DFT results

| formula | space group | system | functional | remark | result | lab value |
|---|---|---|---|---|---|---|
| zinc-blende iron mononitride | #216 | - | RPBE | - | average DOS within approximately ±0.2 eV of the Fermi level 0.590 states/eV per atom; average Fermi velocity 4.000 10⁵ m/s | - |
| Ga3As2PO12 | C2 | - | MACE-MPA-0 (machine-learned potential) | - | cell volume per atom 14.6 Å³ per atom | - |
| C15 NbCo₂ | #227 | Zr_Nb center, sublattice concentration 1/8 | optB88-vdW | - | average DOS within approximately ±0.4 eV of the Fermi level 1.551 states/eV per atom; total magnetic moment per cell 0.035 μB; maximum site-projected spin moment 0.002 μB | - |
| ScGe₂SbTe₅ | #156 | neutral Va_Te center (next to 3 Ge), simulation box of 36 atoms | rVV10 | - | average displacement of first-nearest-neighbor atoms away from the defect site 0.173 Å; greatest distance moved by any host atom 0.548 Å | - |
| ordered MoSe₀.₅Te₁.₅ | #156 | - | rev-vdW-DF2 | - | lattice parameter a 3.476 Å; length of lattice vector c 13.79 Å | - |
| ordered Hf₀.₅Zr₀.₅O₂ | #115 | neutral Va_O center (next to 2 Zr), relative to the pure elements, supercell of 24 atoms | MACE-MPA-0 (machine-learned potential) | - | formation energy 5.68 eV | - |
| VSe2 | P-3m1 | sheet, 4 layers | r2SCAN meta-GGA | - | average DOS within approximately ±0.2 eV of the Fermi level 0.430 states/eV per atom; spin polarization ratio near the Fermi energy 46.86 %; maximum site-projected spin moment 1.195 μB | - |
| Na₆ZnSn₂ | #12 | (010) surface, 5.4-Å-thick slab | DFT-LDA | - | average DOS within approximately ±0.2 eV of the Fermi level 0.162 states/eV per atom | - |
| CoAgSb₂ | #164 | - | DFT (PBEsol) | - | computed electronic band gap 0.00 eV | - |
| calcium magnesium silicide (CaMgSi) | #62 | (001) surface, 4.1-Å-thick slab | DFT (PBEsol) | - | electron affinity 2.21 eV | - |
| 1T-SnSe2 | P-3m1 | sheet, 1 layer | PBE+D3 | - | electron affinity 5.47 eV | SnSe2 (P-3m1): electron affinity 5.18 eV (n-type) |
| LiBaGaF₆ | #149 | neutral Hᵢ center, simulation box of 27 atoms | DFT (PBE) | - | total magnetic moment per cell 1 μB | - |
| IrTeSe | #8 | - | r2SCAN meta-GGA | - | computed electronic band gap 0.00 eV | - |
| 1T-titanium diselenide | - | 2D form, 1 layer thick | DFT-LDA | - | cleavage energy 0.33 J/m^2 | - |
| CuAuSn | - | (001) film, about 13 Å thick ({001} on the underlying tetragonal axes) | PW91 | - | average DOS within approximately ±0.2 eV of the Fermi level 0.404 states/eV per atom | - |
| 2H-molybdenum ditelluride | #194 | neutral Mo_Te center, 24-atom simulation cell, +1% equibiaxial strain parallel to (0001) | rev-vdW-DF2 | - | computed largest energy gap near the Fermi level 0.248 eV; computed highest occupied to lowest unoccupied eigenvalue gap 0.000 eV | undoped MoTe2 (2H, P63/mmc): band gap 1.0 eV |
| chalcopyrite magnesium silicon nitride | - | (110) surface, 6.5-Å-thick slab | DFT (PBE) | - | nearest-neighbor distance averaged over all atoms 1.785 Å; vertical distance between the film's topmost and bottommost nuclei 5.314 Å; minimum atomic pair distance r_min 1.647 Å | - |
| ordered Si₁.₅Ge₀.₅C | #4 | - | DFT-LDA | - | average DOS within approximately ±0.4 eV of the Fermi level 0.126 states/eV per atom | - |
| TaSi4C5 | P3m1 | As substituting for C (site 5 of 5), 1 in 20 | DFT (PBEsol) | - | average DOS within approximately ±0.4 eV of the Fermi level 0.203 states/eV per atom | - |
| GeSi₂ | #44 | - | HSE06@PBE | - | computed smallest direct gap 1.648 eV | - |
| ordered W₀.₅Mo₀.₅N | #156 | (11-20) surface, 4.3-Å-thick slab | DFT (PBE) | - | workfunction 3.36 eV | - |
| Al₆As₂PSb₃ | #8 | - | PET-MAD-S 1.6+D3(BJ) (machine-learned potential) | - | bulk modulus 61 GPa | - |
| β-AlPt | - | (110) surface, 10.8-Å-thick slab | DFT (PBEsol) | - | average DOS within approximately ±0.2 eV of the Fermi level 0.363 states/eV per atom | - |
| SnPbGeSiO8 | Pmmm | - | LAK | doubtful: it includes the strain energy of another functional's geometry | formation energy from the elements -1.70 eV/atom | - |